DFT results

## GeSi3 (space group R3m), +1% biaxial strain in the (0001) plane
PBEsol results
volume per atom: 21.1 Å³/atom

## rutile-type IrO2, under biaxial strain of -3% in the (001) plane
PBE results
volume per atom: 10.5 Å³/atom
experimental value: unstrained IrO2 (P42/mnm): volume = 10.68 Å³/atom (diffraction)